{"compound": "gadolinium(III) nitride", "space_group": "Fm-3m", "method": "DFT-PBE", "electronic density of states near the Fermi level (within about 0.2 eV) [states/eV per atom]": 0.046, "near-EF spin polarization [%]": 84.83, "highest spin moment of any atom [μ_B]": 7.125, "measured": "GdN (Fm-3m): ordered moment = 7 μB (film, 79.4 nm, for Gd, SQUID saturation magnetisation)"}
{"compound": "CSi7", "space_group": "P-4m2", "method": "DFT-PBEsol", "electronic density of states near the Fermi level (within about 0.2 eV) [states/eV per atom]": 0.056, "G_VRH [GPa]": 65.84, "Hill-averaged Young's modulus [GPa]": 164.2, "single-crystal elastic constant C11 [GPa]": 192.4, "single-crystal elastic constant C12 [GPa]": 56.05, "single-crystal elastic constant C13 [GPa]": 73.00}
{"compound": "B2NSb", "space_group": "Cmm2", "method": "optB88-vdW", "electronic density of states near the Fermi level (within about 0.2 eV) [states/eV per atom]": 0.175, "average Fermi velocity [10⁵ m/s]": 4.358}
{"compound": "hcp zinc metal", "system": "under 10 GPa", "method": "DFT-PBEsol", "electronic density of states near the Fermi level (within about 0.2 eV) [states/eV per atom]": 0.188}
{"compound": "MgMn2SbBi", "space_group": "P3m1", "method": "optB88-vdW", "electronic density of states near the Fermi level (within about 0.2 eV) [states/eV per atom]": 0.989, "near-EF spin polarization [%]": 5.94, "highest spin moment of any atom [μ_B]": 1.378}
{"compound": "GaPt7", "space_group": "Fm-3m", "method": "WC", "electronic density of states near the Fermi level (within about 0.2 eV) [states/eV per atom]": 1.136}
{"compound": "RuBi2FeO6", "space_group": "C2/m", "method": "DFT-r2SCAN", "electronic density of states near the Fermi level (within about 0.2 eV) [states/eV per atom]": 0.344, "near-EF spin polarization [%]": -82.96, "highest spin moment of any atom [μ_B]": 3.803}
{"compound": "Rb2BiPb3", "space_group": "R-3m", "method": "DFT-r2SCAN", "remark": "doubtful", "electronic density of states near the Fermi level (within about 0.2 eV) [states/eV per atom]": 0.495}